Simulation summary

Compound & Symmetry & System & Functional & Remark & Result & lab value \\
\hline
PtMgO$_2$ & R$\bar{3}$m & - & GGA-PBEsol & - & volume 11 Å³/atom & - \\
MnTe & P63/mmc & +2% uniaxial strain along [11-20], other dimensions held & GGA-PBEsol & not the ground state; doubtful & mean distance to the nearest neighbour 2.777 Å; shortest distance from Te to its first shell of neighbours 2.777 Å; longest distance from Te to its first shell of neighbours 2.796 Å & - \\
WTa & Cmmm & +3% uniaxial strain parallel to [100] & EAM (force field) & - & volume 17 Å³/atom & - \\
rhombohedral Sb & R$\bar{3}$m & +1.5% biaxial strain parallel to (11$\bar{2}$0) & GGA-PBE & - & mean in-plane stress, positive in tension 0.921 GPa & - \\
BAlP2 & P3m1 & - & GGA-PBE & - & elastic constant C33 291.3 GPa; elastic constant C44 56.54 GPa; Poisson's ratio (Hill average) 0.218; Vickers hardness (empirical estimate) 10.78 GPa; longitudinal speed of sound in a polycrystal 8.779 km/s; transverse speed of sound in a polycrystal 5.273 km/s & - \\
BaCuOF & P4/nmm & - & GGA-PBE & - & lattice constant a 3.852 Å; lattice constant c 8.633 Å; density 6.115 g/cm³; mean distance to the nearest neighbour 2.419 Å & - \\
chalcopyrite CuGaSe2 & I-42d & - & CHGNet 0.3.0 (machine-learned potential) & - & volume 23 Å³/atom & volume 21.76 Å³/atom (293 K, diffraction) \\
rubidium-intercalated graphite (RbC$_8$) & - & uniaxially strained by -2.25% along [010], zero transverse strain & PET-OMAD-S (machine-learned potential) & - & energy relative to the unstrained cell 12.77 meV/atom; uniaxial stress, positive in tension -13.82 GPa & - \\
MgLiSn & F-43m & +1% uniaxial strain along [111] & GGA-PBEsol & - & lattice constant a 6.354 Å; density 3.884 g/cm³; mean distance to the nearest neighbour 2.748 Å; shortest distance from Li to its first shell of neighbours 2.747 Å; longest distance from Li to its first shell of neighbours 2.763 Å; mean transverse strain -0.255 % & - \\
SnSe2 & P42/mnm & - & PBE+D3(BJ) & - & calculated band gap 0.0 eV & SnSe2 (phase not stated): band gap 1.0 eV (single crystal, indirect) \\
V$_2$CN & P4/mmm & -2.4% biaxial strain parallel to (110) & PET-OMat-S (machine-learned potential) & without LO-TO splitting & top optical phonon 681 cm-1 & - \\
SnSi$_4$C$_5$ & R3m & -2.4% uniaxial strain parallel to [1$\bar{1}$00] & PET-OMat-S (machine-learned potential) & - & volume 11 Å³/atom & - \\
SnVSe$_4$ & P2/m & - & PBE+D3(BJ) & - & shortest distance from V to its first shell of neighbours 2.485 Å; longest distance from V to its first shell of neighbours 2.524 Å & - \\
PbBaPI & Pmm2 & - & GLLB-SC & - & mean electron mass 0.68 m_e & - \\
AlBN$_2$ & Pmm2 & pressure: 2 GPa & HSE06@PBE & - & calculated smallest direct gap 3.907 eV & - \\
In8TeSSe6 & R3m, No. 160 & - & PBE+D3(BJ) & without LO-TO splitting & top optical phonon 261 cm-1 & - \\
Mo$_3$TiSe$_4$Te$_4$ & P3m1 & - & PBE+D3(BJ) & - & energy of formation -0.5 eV/atom & - \\
Sn$_2$ReMoS$_8$ & Pmm2 & +1% uniaxial strain parallel to [001] & GGA-PBE & - & density of states within about 0.4 eV of the Fermi level 0.339 states/eV per atom & - \\
ZnCuO$_2$ & P$\bar{4}$m2 & +3% biaxial strain parallel to (001) & GGA-PBE & - & volume 12 Å³/atom & - \\
ZrO$_2$ & P4$_2$/mnm & fixed TiO$_2$ cell & HSE06 hybrid DFT & - & calculated smallest direct gap 5.689 eV & unstrained ZrO2 (monoclinic, P21/c): smallest direct gap 5.3 eV (electron energy loss spectroscopy) \\
TiZrPb$_2$O$_6$ & R3m & - & GGA-PBEsol & - & calculated band gap 2.5 eV & - \\
BiSbSe3 & - & sheet & SevenNet-l3i5 (machine-learned potential) & - & lowest optical phonon at the zone centre (negative if imaginary) 32.52 cm⁻¹ & - \\
Al$_2$CS & R3m & - & PET-OMAD-S (machine-learned potential) & - & energy of formation -0.5 eV/atom & - \\
MoVN$_2$ & P6$_3$/mmc & fixed CrMoN$_2$ cell & GGA-PBEsol & - & density of states within about 0.2 eV of the Fermi level 0.302 states/eV per atom & - \\
AuAg3In & R3m & +0.75% biaxial strain in the (0001) plane & r2SCAN meta-GGA & - & volume 19 Å³/atom & - \\
β-Si$_3$N$_4$ & - & relaxed from P63 & HSE06@PBE & - & calculated band gap 5.7 eV & Si3N4 (amorphous): band gap 5.0 eV (298 K) \\
Mn2PtNiSb2 & P-62m & - & GGA-PBE & - & calculated band gap 0.0 eV & - \\
Sn$_2$WZrS$_4$ & P$\bar{6}$m2 & +2.25% biaxial strain parallel to (0001) & rev-vdW-DF2 & - & density of states within about 0.2 eV of the Fermi level 0.378 states/eV per atom; energy relative to the unstrained cell 11.34 meV/atom; mean in-plane stress, positive in tension 3.618 GPa & - \\
Pd$_3$Co$_2$Si$_{10}$ & I4/mmm & -0.8% biaxial strain parallel to (001) & GGA-PBEsol & - & density of states within about 0.4 eV of the Fermi level 0.270 states/eV per atom; energy relative to the unstrained cell 0.624 meV/atom; mean in-plane stress, positive in tension -0.891 GPa & - \\
Ag$_3$LiO$_2$ & Ibam & - & GGA-PBE & - & volume 14 Å³/atom & volume 14.10 Å³/atom (diffraction) \\
h-BN & P6$_3$/mmc & +3.6% uniaxial strain parallel to [1$\bar{1}$00] & GW (G0W0@PBE) & - & calculated smallest direct gap 4.912 eV & BN (hexagonal (layered), P63/mmc): smallest direct gap 6.42 eV (film, 300 K, photocurrent excitation spectroscopy) \\
TaVSe5 & I4mm & at 1 GPa & GGA-PBE & doubtful & net moment 0.1 μB/atom & - \\